1. Ti$_2$BiNaO$_6$ (P4mm, no. 99): DFT-r2SCAN (remark: doubtful) lattice constant c 4.400 Å
2. ordered Mg$_{0.5}$Zn$_{0.5}$O (Pmm2, no. 25), substitutional aluminum impurity at the zinc site ($\mathrm{Al_{Zn}}$) (site 2 of 3), 1 in 8: DFT-HSE06 calculated widest band gap in the vicinity of the Fermi level 3.192 eV, calculated E$_{gap}$ (HOMO-LUMO) 0.000 eV; vs experiment: Mg0.5Zn0.5O (alloy): band gap 4.5 eV (film)
3. AgPtRu$_2$ (Cm, no. 8), neutral ruthenium on the platinum site ($\mathrm{Ru_{Pt}}$), 36-atom cell, from the pure elements: DFT-r2SCAN E$_{form}$ 0.63 eV
4. ordered Cd$_{0.2}$Hg$_{0.6}$Zn$_{0.2}$Te (Imm2, no. 44), (100) surface plane, 4.5 Å film: DFT-r2SCAN ionization energy 5.25 eV
5. BiCa$_2$F (P2$_1$/c, no. 14): PET-MAD-S 1.6+D3(BJ) (machine-learned potential) formation energy from the elements -2.29 eV atom⁻¹
6. VOF$_2$ (P1, no. 1), substitutional gallium impurity at the vanadium site ($\mathrm{Ga_{V}}$) (site 4 of 4), 1 in 12: HISS total spin moment per cell 10 μB, largest atomic spin magnetic moment 1.566 μB
7. NiMoSrP$_2$ (I$\bar{4}$m2, no. 119): optB88-vdW N(E) within ~0.4 eV of E$_F$ 0.504 states/eV per atom
8. ordered W$_{0.5}$Mo$_{0.5}$S$_{0.5}$Se$_{1.5}$ (P2$_1$/m, no. 11), ultrathin sheet, 1 layer: r2SCAN+D3(BJ) CBM effective mass 0.42 m_0
9. Mg2Ni3P (P63/mmc), (10-10) surface, 4.2 Å film: BEEF-vdW (remark: doubtful: it includes the strain energy of another functional's geometry) surface energy γ 1.54 J/m²
10. ordered Cd$_{0.25}$Zn$_{0.75}$S (Cm, no. 8): DFT-HSE06 calculated smallest direct gap 2.872 eV; vs experiment: Cd0.25Zn0.75S (alloy, P63mc): band gap 3.2 eV (film, optical absorption)
11. MoV$_9$ (C2/m, no. 12), (110) surface plane, 8.0 Å film: r2SCAN-L vacuum work function 4.22 eV
12. BeRbI$_3$ (C2/m, no. 12): DFT-PBEsol calculated energy gap 3.89 eV
13. In$_5$Ag$_2$Sr, (010) slab, about 12 Å thick (on the ordered crystal's own axes): HSE03 N(E) within ~0.2 eV of E$_F$ 0.344 states/eV per atom
14. Sn$_3$TaS$_8$ (P2/m, no. 10): r2SCAN+D3(BJ) N(E) within ~0.4 eV of E$_F$ 0.168 states/eV per atom
15. GeS$_2$ (P4$_2$/nmc, no. 137), substitutional selenium impurity at the germanium site ($\mathrm{Se_{Ge}}$), 1 in 8: SevenNet-l3i5+D3(BJ) (machine-learned potential) energy of substitution 2.41 eV
16. CuBSSe (I2$_1$2$_1$2$_1$, no. 24): DFT-PBEsol formation energy from the elements -0.27 eV atom⁻¹
17. CoIr$_3$Ru$_3$ (R3m, no. 160): PBEsol+DMFT largest local d moment surviving at long times in the paramagnet 0.593 μB, max. d-shell μ$_{inst}$ 1.584 μB, quasiparticle mass enhancement 1/Z 1.376
18. Pt$_2$YCa (P4/mmm, no. 123), (110) surface plane, 12.2 Å film: WC (remark: doubtful) N(E) within ~0.2 eV of E$_F$ 0.548 states/eV per atom
19. InTi$_3$ (Fm$\bar{3}$m, no. 225), (110) surface plane, 6.9 Å film: DFT-HSE06 calculated energy gap 0.00 eV
20. Sn$_3$In$_2$S$_7$ (P2$_1$/m, no. 11), neutral vacant sulfur site ($\mathrm{Vac_{S}}$) (site 6 of 7), 48-atom cell, from the pure elements: optPBE-vdW (remark: doubtful: it includes the strain energy of another functional's geometry) E$_{form}$ 1.57 eV
21. NbHf$_3$C$_2$Si$_2$ (P3m1, no. 156), neutral hafnium on the niobium site ($\mathrm{Hf_{Nb}}$), 32-atom cell, from the pure elements: rSCAN (remark: doubtful: it includes the strain energy of another functional's geometry) E$_{form}$ -0.59 eV
22. MgYbGe (Pnma, no. 62): DFT-r2SCAN (remark: doubtful) N(E) within ~0.4 eV of E$_F$ 4.897 states/eV per atom
23. CaSrSi (F$\bar{4}$3m, no. 216), (110) surface plane, 12.9 Å film: MS-PBEl electron affinity χ 2.47 eV
24. CuLaSrTe$_3$ (Cmcm, no. 63), substitutional magnesium impurity at the copper site ($\mathrm{Mg_{Cu}}$), 1 in 6: DFT-PBEsol energy of substitution -0.44 eV
25. PbRa$_2$TeO$_6$ (Fm$\bar{3}$m, no. 225), (110) surface plane, 6.2 Å film: DFT-HSE06 calculated smallest direct gap 3.917 eV
26. Gd2S3-type Y$_2$O$_3$: DFT (LDA) (remark: doubtful: it includes the strain energy of another functional's geometry) formation energy from the elements -3.85 eV atom⁻¹; vs experiment: Y2O3 (Ia-3): formation enthalpy -1900 kJ/mol, or -3.9 eV/atom (298 K)
27. Pd8AuSn6 (R-3), (11-20) surface, 7.8 Å film: DFT-HSE06 vacuum work function 4.44 eV
28. GaRh$_2$BaAs (I4mm, no. 107), substitutional bismuth impurity at the arsenic site ($\mathrm{Bi_{As}}$), 1 in 5: vdW-DF2 N(E) within ~0.4 eV of E$_F$ 0.390 states/eV per atom
29. In6AsSb5 (P-1), Si substituting for Sb (site 3 of 3), 1 in 10: DFT-HSE06 N(E) within ~0.4 eV of E$_F$ 0.479 states/eV per atom
30. PtSeTe (C2/m), (010) surface, 6.0 Å film: DFT-PBEsol N(E) within ~0.2 eV of E$_F$ 0.562 states/eV per atom
31. Pd$_3$SrSi (P4/nmm, no. 129), neutral vacant strontium site ($\mathrm{Vac_{Sr}}$), 40-atom cell: OFR2 N(E) within ~0.4 eV of E$_F$ 0.420 states/eV per atom
32. RhTi$_2$ (I4/mmm, no. 139), substitutional magnesium impurity at the rhodium site ($\mathrm{Mg_{Rh}}$), 1 in 9: DFT-r2SCAN energy of substitution 2.75 eV